{"compound": "orthorhombic AlGa3Sb3As", "space_group": "Amm2, orthorhombic", "method": "MACE-MPA-0 (machine-learned potential)", "bulk elastic modulus [GPa]": 51}
{"compound": "beta-Si3N4", "system": "(0001) plane strained biaxially by -0.75%", "method": "HSE06@PBE", "calculated lowest direct bandgap [eV]": 5.898, "measured": "unstrained Si3N4 (cubic spinel, Fd-3m): band gap = 4.8 eV (powder, soft X-ray absorption and emission spectroscopy)"}
{"compound": "trigonal Al4Hf8CN3", "space_group": "P-3m1, trigonal", "method": "WC", "DOS near E_F (about ±0.4 eV) [states/eV per atom]": 0.340}
{"compound": "trigonal ZnMgO2", "space_group": "P3m1, trigonal", "system": "(10-10) plane strained biaxially by -1%", "method": "r²SCAN", "hole effective mass (harmonic mean over directions) [m₀]": 1.308, "strain energy E_s [meV/atom]": 2.156, "direction-averaged in-plane stress σ_ip (positive for tension) [GPa]": -3.706}
{"compound": "trigonal Al2NP", "space_group": "P3m1, trigonal", "system": "(0001) plane strained biaxially by -2%", "method": "PW91", "calculated VBM–CBM gap [eV]": 0.00}
{"compound": "orthorhombic HfNbO4", "space_group": "Cmmm, orthorhombic", "method": "MACE-MPA-0 (machine-learned potential)", "lowest zone-centre optic mode frequency (negative when imaginary) [cm-1]": 63.30}
{"compound": "Al2Ni", "space_group": "Fm-3m", "method": "EAM (force field)", "elastic stiffness c11 [GPa]": 122.0, "elastic stiffness c12 [GPa]": 81.53, "elastic stiffness c44 [GPa]": -4.32}
{"compound": "orthorhombic Ni2CoSi6", "space_group": "Immm, orthorhombic", "method": "GGA-PBEsol", "DOS near E_F (about ±0.2 eV) [states/eV per atom]": 0.148}
{"compound": "monoclinic W4S3Te5", "space_group": "Pm, monoclinic", "method": "r2SCAN+D3(BJ)", "a-axis length [Å]": 6.005, "unit cell dimension b [Å]": 3.357, "c lattice constant [Å]": 14.29, "density ρ [g/cc]": 8.504, "mean nearest-neighbour distance [Å]": 2.576, "conventional unit-cell parameter β [deg]": 95.03}
{"compound": "orthorhombic Ag4Pt4CoFe3", "space_group": "Pmm2, orthorhombic", "method": "GGA-PBEsol", "remark": "doubtful: it includes the strain energy of another functional's geometry", "enthalpy of formation [eV atom⁻¹]": 0.12}
{"compound": "rhombohedral CoMgO2", "space_group": "R-3m, rhombohedral", "system": "2 GPa", "method": "HSE", "max. atomic spin moment m_s [μB]": 2.622}
{"compound": "La2RuAlO6", "space_group": "R-3", "method": "LDA (VWN)", "magnetic moment per atom [Bohr magnetons per atom]": 0.09}
{"compound": "orthorhombic AlCu9PtIr", "space_group": "Imm2, orthorhombic", "system": "(001) plane strained biaxially by -1.5%", "method": "LDA", "a-axis length [Å]": 3.607, "unit cell dimension b [Å]": 7.106, "c lattice constant [Å]": 11.00, "density ρ [g/cc]": 11.61, "mean nearest-neighbour distance [Å]": 2.520, "shortest Pt–X distance (X in the first shell) [Å]": 2.551}
{"compound": "trigonal Ga2AgLiSi2", "space_group": "P-3m1, trigonal", "method": "GGA-PBE", "density ρ [g/cc]": 4.777, "mean nearest-neighbour distance [Å]": 2.595, "a-axis length [Å]": 4.166, "c lattice constant [Å]": 7.180, "mean Ga-site bond distance (CN = 3) [Å]": 2.473}
{"compound": "trigonal TiVN2", "space_group": "P-3m1, trigonal", "method": "LDA", "elastic stiffness c12 [GPa]": 136.8, "elastic stiffness c13 [GPa]": 247.4, "elastic stiffness c33 [GPa]": 666.8, "elastic stiffness c44 [GPa]": 227.8, "ν_VRH": 0.243, "longitudinal wave velocity of the polycrystalline aggregate [km/s]": 10.05}
{"compound": "trigonal Al2InSb3", "space_group": "P3m1, trigonal", "system": "under uniaxial strain of +1.5% in the [1-100] direction", "method": "LAK", "calculated VBM–CBM gap [eV]": 1.02}
{"compound": "orthorhombic RuOS", "space_group": "Cmmm, orthorhombic", "method": "GGA-PBE", "calculated VBM–CBM gap [eV]": 0.00}
{"compound": "rhombohedral Ge3Si2", "space_group": "R3m, rhombohedral", "method": "SCAN", "remark": "doubtful: it includes the strain energy of another functional's geometry", "enthalpy of formation [eV atom⁻¹]": 0.03}
{"compound": "Sc4IrCuAl2", "space_group": "R-3m", "system": "+1% biaxial strain in the (0001) plane", "method": "GGA-PBE", "mean atomic volume [Å3/atom]": 18.5}
{"compound": "monoclinic NiVHf2Si4", "space_group": "Pm, monoclinic", "method": "LAK", "calculated VBM–CBM gap [eV]": 0.00}
{"compound": "CdZnCl4", "system": "sheet, +3.6% biaxial strain in its plane", "method": "LDA", "VBM depth below vacuum [eV]": 8.09}
{"compound": "trigonal PbSi4C4Sn", "space_group": "P3m1, trigonal", "method": "GGA-PBEsol", "DOS near E_F (about ±0.2 eV) [states/eV per atom]": 0.183}
{"compound": "orthorhombic ZnCa2F6", "space_group": "Immm, orthorhombic", "method": "PBE+D3(BJ)", "enthalpy of formation [eV atom⁻¹]": -3.48}
{"compound": "rhombohedral Bi4S3Te3", "space_group": "R3m, rhombohedral", "system": "ε = +2% along [1-100], all other strain components zero", "method": "LDA", "remark": "doubtful: the gap is so narrow that the bands may be inverted", "CBM effective mass [m₀]": 0.26}
{"compound": "InAlPSb", "space_group": "P-4m2", "method": "SevenNet-l3i5 (machine-learned potential)", "mean atomic volume [Å3/atom]": 28.2}
{"compound": "Ba3PbSn4O12", "space_group": "Pmm2", "method": "GGA-PBEsol", "enthalpy of formation [eV atom⁻¹]": -2.10}
{"compound": "trigonal Hg6SSe5", "space_group": "P3m1, trigonal", "method": "r²SCAN", "mean atomic volume [Å3/atom]": 29.0}
{"compound": "orthorhombic Ga2NiMoV", "space_group": "Cmce, orthorhombic", "method": "GGA-PBE", "magnetic moment per atom [Bohr magnetons per atom]": 0.00}
{"compound": "zinc-blende ZnS", "space_group": "F-43m, cubic", "method": "PET-OMat-S (machine-learned potential)", "Hill-averaged shear modulus G_H [GPa]": 33.52, "E_Hill [GPa]": 86.64, "elastic stiffness c11 [GPa]": 96.97, "elastic stiffness c12 [GPa]": 55.73, "elastic stiffness c44 [GPa]": 46.44, "ν_VRH": 0.292, "measured": "shear modulus = 30.9 GPa (isotropic average of measured elastic constants), Young's modulus = 74 GPa (polycrystal, standard CVD), C11 = 104 GPa (cubic, single crystal), C12 = 65.3 GPa (single crystal, 300 K), C44 = 44.3 GPa (zincblende), Poisson's ratio = 0.32 (polycrystal, 298 K, multispectral grade, vapor deposited)"}
{"compound": "orthorhombic AuSb4", "space_group": "Ccce, orthorhombic", "method": "GGA-PBE", "calculated VBM–CBM gap [eV]": 0.00}
{"compound": "hexagonal AlInN2", "space_group": "P-6m2, hexagonal", "method": "GGA-PBE", "hole effective mass (harmonic mean over directions) [m₀]": 0.607}
{"compound": "orthorhombic GeZnO2", "space_group": "Pmn21, orthorhombic", "method": "PBE0@PBE", "calculated lowest direct bandgap [eV]": 3.814}